Benchmark for ThMoB4 (Cmmm)

Volume: calculated: GGA-PBEsol 11.12 Å³/atom; GGA-PBE 11.36 Å³/atom; SevenNet-0 (machine-learned potential) 11.43 Å³/atom; PET-MAD-S 1.6 (machine-learned potential) 11.2 Å³/atom; r²SCAN 11.39 Å³/atom | experiment: 11.35 Å³/atom (diffraction)
Density: calculated: r²SCAN 9.02 g/cm³; GGA-PBE 9.04 g/cm³; GGA-PBEsol 9.24 g/cm³ | experiment: 9.05 g/cm³ (X-ray density, X-ray diffraction)